{"formula": "C6H6Br2N2O", "sg": "P-1", "case": "lattice parameters set to C6H6I2N2O values", "xc": "LDA", "calculated smallest direct gap [eV]": 2.671}
{"formula": "orthorhombic distrontium silicide", "xc": "HSE06@PBE", "calculated smallest direct gap [eV]": 0.865}
{"formula": "C18H10Cl2O2S2", "sg": "P-1", "expt.": "optical gap = 2.08 eV (295 K, optical spectroscopy)", "xc": "r²SCANh", "calculated smallest direct gap [eV]": 2.021}
{"formula": "TiNBr", "sg": "R-3m", "case": "-0.75% biaxial strain in the (0001) plane", "xc": "GW (G0W0@HSE06)", "calculated smallest direct gap [eV]": 2.478}
{"formula": "BaAl2SnO6", "sg": "P21/c", "case": "at 2.5 GPa", "xc": "HSE06@PBE", "calculated smallest direct gap [eV]": 4.892}
{"formula": "silver gallium disulfide", "sg": "P3m1", "case": "uniaxial strain ∥ [11-20]: +3%, transverse dimensions constant", "expt.": "unstrained AgGaS2 (chalcopyrite, I-42d): band gap = 2.76 eV", "xc": "HISS", "calculated smallest direct gap [eV]": 2.130, "hole mass (harmonic mean over directions) [m_e]": 0.562}
{"formula": "WMoAs2Br2", "sg": "P3m1", "case": "(0001) in-plane biaxial strain of -1%", "xc": "HSE06+D3(BJ)", "calculated smallest direct gap [eV]": 1.548}
{"formula": "BaAl2In2O7", "sg": "P63/m", "case": "under 4.5 GPa", "xc": "TASK", "calculated smallest direct gap [eV]": 5.293}
{"formula": "C5FeO5", "sg": "C2/c", "case": "(001) in-plane biaxial strain of -2%", "xc": "vdW-DF-cx", "calculated smallest direct gap [eV]": 3.682}
{"formula": "CBr2Se4", "sg": "Pna21", "xc": "GW (G0W0@r²SCAN)", "calculated smallest direct gap [eV]": 2.816}
{"formula": "lutetium orthotantalate", "sg": "Cmc21", "xc": "DD-r²SCANH", "calculated smallest direct gap [eV]": 6.023}
{"formula": "PtZr2S3Se3", "sg": "R3", "xc": "HSE06+D3(BJ)", "calculated smallest direct gap [eV]": 1.913, "median energy of the optical transitions [eV]": 3.873}
{"formula": "selenious anhydride", "sg": "P212121", "case": "[100]–[001] shear strain: +1.2%", "xc": "HSE06+D3", "calculated smallest direct gap [eV]": 4.861, "hole mass (harmonic mean over directions) [m_e]": 4.880, "energy relative to the unstrained cell [meV/atom]": 0.109, "shear stress [GPa]": 0.191}
{"formula": "Lu2Si2S7", "sg": "C2/m", "xc": "GGA-PBEsol", "calculated smallest direct gap [eV]": 1.996}
{"formula": "LuAgTeSe", "sg": "P2/m", "xc": "HSEsol", "calculated smallest direct gap [eV]": 1.456}
{"formula": "Ge2SeTe", "case": "2D form, under an in-plane biaxial strain of +0.75%", "xc": "HSE", "calculated smallest direct gap [eV]": 1.391, "energy relative to the unstrained cell [meV/atom]": 0.580, "mean in-plane stress, positive in tension [N/m]": 0.354}
{"formula": "Hg2MgSTe2", "sg": "I-4m2", "case": "(110) in-plane biaxial strain of +1%", "xc": "HSE", "calculated smallest direct gap [eV]": 0.903, "energy relative to the unstrained cell [meV/atom]": 0.794, "mean in-plane stress, positive in tension [GPa]": 0.414}
{"formula": "CBrN", "sg": "R3m", "case": "lattice parameters set to CIN values", "xc": "rVV10", "calculated smallest direct gap [eV]": 5.088}
{"formula": "A-type lanthanum sesquioxide", "expt.": "La2O3 (C-form, Ia-3): optical gap = 5.6 eV (film, onset of strong absorption, UV absorption edge)", "xc": "HSE", "calculated smallest direct gap [eV]": 5.404}
{"formula": "MgHg4S5", "sg": "P3m1", "case": "under uniaxial strain of -1% in the [1-100] direction", "xc": "HSE", "calculated smallest direct gap [eV]": 0.729}
{"formula": "Mg2LaTaO6", "sg": "R3", "xc": "HSE", "calculated smallest direct gap [eV]": 6.028, "hole mass (harmonic mean over directions) [m_e]": 1.523}
{"formula": "stannous telluride", "sg": "Pnma", "case": "(100) in-plane biaxial strain of +2.4%", "expt.": "unstrained SnTe (Fm-3m): band gap = 0.18 eV", "xc": "vdW-DF-cx", "calculated smallest direct gap [eV]": 0.589}
{"formula": "C7H4F2Se", "sg": "P21/m", "case": "under 1 GPa", "xc": "HISS+SOC", "calculated smallest direct gap [eV]": 2.073, "hole mass (harmonic mean over directions) [m_e]": 0.690}
{"formula": "HgO", "sg": "P3221", "case": "+1.5% biaxial strain in the (10-10) plane, other dimensions held", "xc": "vdW-DF-C09", "calculated smallest direct gap [eV]": 0.674}